Simulation summary

PBEsol run on AlB2-type hafnium diboride [P6/mmm], uniaxial strain ∥ [1-100]: +2% finished: lowest optical phonon at the zone centre (negative if imaginary) = 437.0 cm⁻¹
PBEsol+SOC run on FeCo2Ni5 [P2/m] finished: net moment = 1.13 μB/atom
PBEsol run on Mg2ZrS4 [C2/m] (remark: doubtful) finished: mean electronic relative permittivity = 6.788, long-wavelength refractive index (mean over directions) = 2.605
r2SCAN run on PtCu2 [Cmcm] finished: density = 13.87 g/cm³, mean distance to the nearest neighbour = 2.571 Å, lattice constant a = 3.679 Å, lattice constant b = 11.08 Å, lattice constant c = 3.786 Å, mean distance from the Cu site to its 12 nearest neighbours = 2.624 Å
r2SCAN run on alpha-germanium(II) telluride, +1% biaxial (0001) strain at constant perpendicular cell length finished: energy relative to the unstrained cell = 1.907 meV/atom, mean in-plane stress, positive in tension = 1.074 GPa
revTPSS run on BaCuGa2 [R-3m] finished: density of states within about 0.2 eV of the Fermi level = 0.741 states/eV per atom, mean Fermi velocity = 4.617 10⁵ m/s
PBEsol run on PtNiCuAl3 [P3m1], uniaxial strain ∥ [1-100]: +1.2% finished: density of states within about 0.2 eV of the Fermi level = 0.250 states/eV per atom, Drude plasma energy (mean over directions) = 6.008 eV, resistivity times mean free path, ρλ (mean over directions) = 12.01 10⁻¹⁶ Ω m², uniaxial stress, positive in tension = 1.298 GPa
SevenNet-0 (machine-learned potential) run on LaPdIrGe2 [I-4m2] finished: energy of formation = -0.84 eV/atom
PBEsol run on CaZn2PBr3 [Pm] (remark: doubtful) finished: hole mass (harmonic mean over directions) = 2.116 m_e
PBEsol run on Zr4GaSnN2 [P-6m2] finished: volume = 16.3 Å³/atom
r2SCAN run on InLuZn [P-62m] (remark: doubtful) finished: density of states within about 0.2 eV of the Fermi level = 0.304 states/eV per atom
PBEsol run on In2GaAsSb2 [P3m1], biaxially strained by +1.5% in the (0001) plane (remark: without LO-TO splitting) finished: top optical phonon = 208 cm-1
AM05 run on Cs3Li2I5 [Imm2] (remark: doubtful: it relaxed to a cell whose proportions differ from the given one's by over 8%) finished: hole mass (harmonic mean over directions) = 0.975 m_e
PBEsol run on Pb3HgSe4 [P4/mmm] finished: bulk modulus = 55 GPa
PBEsol run on AgGa5S4Se4 [P-42m] (remark: doubtful) finished: static permittivity = 11.0
LDA (VWN) run on CdI2-type SiS2 [P-3m1], +2.4% shear strain between [11-20] and [0001] finished: calculated smallest direct gap = 1.800 eV
HSE06 run on Rh3Al [I4/mmm], on the lattice of Ag3Al finished: density of states within about 0.2 eV of the Fermi level = 0.511 states/eV per atom, mean Fermi velocity = 2.981 10⁵ m/s
LAK run on ordered RuNiGe0.5Si0.5 [P4mm] finished: volume = 13.3 Å³/atom
MACE-MPA-0 (machine-learned potential) run on Sr2CaSnO [P4/mmm] finished: highest zone-centre vibration of the computed cell = 307.6 cm⁻¹
HSE06 run on ordered Ta1.5Nb0.5VN3 [P-6] finished: density of states within about 0.4 eV of the Fermi level = 0.131 states/eV per atom
r2SCAN run on Mg6SnO8 [Fm-3m] (remark: doubtful) finished: hole mass (harmonic mean over directions) = 1.602 m_e
PBEsol run on ZrNbCN [Pmma] finished: phonon-limited resistivity at 300 K = 22.8 μΩ cm
PBEsol run on Ti5Co [P4/mmm] finished: elastic constant C13 = 109.3 GPa, elastic constant C33 = 152.8 GPa, elastic constant C44 = 67.79 GPa, largest spin moment on one atom = 0.358 μB, Poisson's ratio (Hill average) = 0.331, longitudinal speed of sound in a polycrystal = 6.060 km/s
PBEsol run on TiSiO4 [I-4], +2% biaxial strain in the (001) plane finished: lowest optical phonon at the zone centre (negative if imaginary) = 56.57 cm⁻¹
HSE06 run on Ga4Se3S2 [C2/m] finished: energy of formation = -0.49 eV/atom
evGW@r2SCAN run on magnesium metagermanate [R32] finished: calculated band gap = 6.45 eV; vs experiment: MgGeO3 (Pbca): optical gap 5.68 eV (polycrystal, 295 K, diffuse reflectance)
SevenNet-l3i5 (machine-learned potential) run on BaAg2Ga [R-3m] finished: elastic constant C44 = 8.70 GPa, Poisson's ratio (Hill average) = 0.372, longitudinal speed of sound in a polycrystal = 3.142 km/s, transverse speed of sound in a polycrystal = 1.417 km/s, elastic Debye temperature = 158.2 K
HSE06 run on CdBi2SiN4 [I-42m], at 10 GPa (remark: without LO-TO splitting) finished: top optical phonon = 807 cm-1
PBEsol run on MgHgZn2S4 [R3m] (remark: doubtful) finished: mean electronic relative permittivity = 6.448, long-wavelength refractive index (mean over directions) = 2.539
PBEsol run on HfTaNiSi3 [Amm2] finished: lowest optical phonon at the zone centre (negative if imaginary) = 122.2 cm⁻¹
r2SCAN run on Ca2PtCu3 [R-3m] finished: energy of formation = -0.41 eV/atom
RPA@r2SCAN run on RhLi2Ga [P4/mmm] finished: energy of formation = -0.38 eV/atom